Simulation summary

With TM, we obtain for tetradymite (Bi₂Te₂S) (-3% [112̄0] uniaxial strain) a calculated lowest direct band-gap energy E_dir of 0.509 eV. When unstrained Bi2Te2S (R-3m) is measured, the band gap is 0.22 eV (polycrystal, from the Seebeck coefficient against temperature). With hybrid DFT (HSE06), we obtain for In2 Se4 Zn1 [P4̄2m, tetragonal] (+1% (001) biaxial strain) a calculated lowest direct band-gap energy E_dir of 1.779 eV, a strain energy of 0.935 meV atom⁻¹ and a direction-averaged in-plane stress σip (positive for tension) of 0.528 GPa. As measured, unstrained In2 Se4 Zn1 (alloy, I-42m) has a smallest direct gap of 1.82 eV. With hybrid DFT (HSE06), we obtain for LaY3O6 [R3] a calculated lowest direct band-gap energy E_dir of 5.989 eV. Calculations on Cd1 O6 Pt1 Sn2 [Cmmm, orthorhombic] (+1.5% [001] uniaxial strain) with hybrid DFT (HSE06) (remark: doubtful) yield a calculated lowest direct band-gap energy E_dir of 1.444 eV. Calculations on γ-Si₃N₄ [Fd3̄m, cubic] (+2.4% [001] uniaxial strain) with DFT (PBEsol) yield a calculated lowest direct band-gap energy E_dir of 3.087 eV. When unstrained Si3N4 (cubic spinel, Fd-3m) is measured, the band gap is 4.8 eV (powder, soft X-ray absorption and emission spectroscopy). Calculations on Cd1 In2 O6 Zn2 [R3m, rhombohedral] with hybrid DFT (HSE06) yield a calculated lowest direct band-gap energy E_dir of 2.066 eV. With DFT (r2SCAN), we obtain for pyrochlore Sc₂Si₂O₇ [Fd3̄m, cubic] (-3% (111) biaxial strain) a calculated lowest direct band-gap energy E_dir of 4.424 eV. Calculations on Al1 As1 In3 N2 P1 [P1, triclinic] (-3% [001] uniaxial strain, lateral dimensions fixed) with hybrid DFT (HSE06) yield a calculated lowest direct band-gap energy E_dir of 1.173 eV, a strain energy of 9.679 meV atom⁻¹ and a uniaxial tensile stress (negative in compression) of -5.543 GPa. Calculations on ordered Cs₁.₅Rb₀.₅S [P4̄m2, tetragonal] with DFT (r2SCAN) yield a calculated lowest direct band-gap energy E_dir of 2.307 eV. Calculations on SiBr4 [I-42m] (at 2 GPa) with GW (G0W0 from PBEsol) yield a calculated lowest direct band-gap energy E_dir of 6.623 eV. With MN12-SX, we obtain for GaBNP [P3m1] (at 8 GPa) a calculated lowest direct band-gap energy E_dir of 1.427 eV. Calculations on Sr2SiGeO6 [P21] (on the lattice of Ba2SiGeO6) with DFT (r2SCAN) yield a calculated lowest direct band-gap energy E_dir of 4.210 eV. Calculations on Cd4 S1 Te4 Zn1 [R3m, rhombohedral] (-1.5% (112̄0) biaxial strain) with r²SCAN0 yield a calculated lowest direct band-gap energy E_dir of 2.072 eV, a strain energy of 3.546 meV atom⁻¹ and a direction-averaged in-plane stress σip (positive for tension) of -1.201 GPa. Calculations on Lu2SiO5 [I41/amd] with hybrid DFT (HSE06) yield a calculated lowest direct band-gap energy E_dir of 5.030 eV. Measurements on Lu2SiO5 (C2/c) find an optical gap of 6.6 eV (8 K). Calculations on Al3 As1 P1 Sb1 [Cm, monoclinic] (+4.5% [010]/[001] shear strain) with hybrid DFT (HSE06) yield a calculated lowest direct band-gap energy E_dir of 1.413 eV, a strain energy of 6.751 meV atom⁻¹ and a shear stress component of 1.995 GPa. With hybrid DFT (HSE06), we obtain for ordered Cd₀.₅Zn₀.₅Se [P4̄m2, tetragonal] a calculated lowest direct band-gap energy E_dir of 1.820 eV. Experimentally, Cd0.5Zn0.5Se (alloy, F-43m) has a band gap of 2.1 eV (experimental value quoted from Adachi's 2009 compilation). Calculations on zinc-blende GaAs (+4.5% [001] uniaxial strain) with hybrid DFT (HSE06) yield a calculated lowest direct band-gap energy E_dir of 1.074 eV. Experiment gives unstrained GaAs (F-43m) a band gap of 1.4 eV (300 K). With hybrid DFT (HSE06), we obtain for YCuS2 [P2/m] a calculated lowest direct band-gap energy E_dir of 2.494 eV. Calculations on S3 Se1 Sn2 Zn2 [Cm, monoclinic] with HISS yield a calculated lowest direct band-gap energy E_dir of 2.556 eV. With vdW-DF3-opt1, we obtain for Br6 Pd1 Se2 [P1̄, triclinic] (under an applied pressure of 4 GPa) a calculated lowest direct band-gap energy E_dir of 0.894 eV. Calculations on Br1 Cl1 H2 O2 Pb1 Sr1 [Cm, monoclinic] with MS0 yield a calculated lowest direct band-gap energy E_dir of 3.699 eV. With hybrid DFT (HSE06), we obtain for Ca3 O8 Ta2 [R3̄m, rhombohedral] a calculated lowest direct band-gap energy E_dir of 5.699 eV. With hybrid DFT (HSE06), we obtain for Bi1 Na2 O6 Ta1 [R3, rhombohedral] (under biaxial strain of +1.6% in the (101̄0) plane, other dimensions fixed) a calculated lowest direct band-gap energy E_dir of 2.682 eV. With HSE06+D3, we obtain for PbBrI [R-3m] (-2% biaxial strain in the (0001) plane) a calculated lowest direct band-gap energy E_dir of 2.910 eV, a strain energy of 3.083 meV atom⁻¹ and a direction-averaged in-plane stress σip (positive for tension) of -0.604 GPa.